First-principles data

MnCoPtNi (Pmmm) by PET-OMat-S (machine-learned potential) (remark: without LO-TO splitting) → top optical phonon 243 cm⁻¹
TiHf2CN2 (Imm2) by PET-OMAD-S (machine-learned potential) (remark: without LO-TO splitting) → top optical phonon 655 cm⁻¹
SrAuAs (P63/mmc), +3% biaxial strain in the (10-10) plane by DFT (r2SCAN) (remark: doubtful: the k-mesh, or the interpolation on it, may be too coarse; without LO-TO splitting) → top optical phonon 145 cm⁻¹
marcasite-type OsP2 (Pnnm), +0.8% uniaxial strain along [010] by DFT-PBE (remark: without LO-TO splitting) → top optical phonon 518 cm⁻¹
ScMgSe2I (I-4m2), 1.5 GPa by PET-OMAD-S+D3(BJ) (machine-learned potential) (remark: without LO-TO splitting) → top optical phonon 331 cm⁻¹
MgAgAs-type PtTiGe by DFT-PBEsol (remark: without LO-TO splitting) → top optical phonon 247 cm⁻¹
Zn2Hg2CdTe5 (Imm2) by Stillinger-Weber (force field) (remark: without LO-TO splitting) → top optical phonon 267 cm⁻¹
tungsten carbide (P63mc) by DFT-PBEsol (remark: without LO-TO splitting) → top optical phonon 721 cm⁻¹
rock-salt lithium bromide, [001]–[110] shear strain: +3.6% by DFT-PBEsol (remark: without LO-TO splitting) → top optical phonon 180 cm⁻¹ [observed: LiBr (Fm-3m): highest zone-centre phonon 171 cm⁻¹ (film, 295 K, far-infrared transmission minimum)]
Sn2PbBaO6 (Cm) by DFT-PBEsol (remark: doubtful: it relaxed to a cell whose proportions differ from the given one's by over 8%; without LO-TO splitting) → top optical phonon 690 cm⁻¹
ScAgCs2F6 (Fm-3m), in the unit cell of Cs2AgGaF6 by MACE-MPA-0 (machine-learned potential) (remark: without LO-TO splitting) → top optical phonon 493 cm⁻¹
B2NP (R3m) by PET-OMAD-S (machine-learned potential) (remark: without LO-TO splitting) → top optical phonon 995 cm⁻¹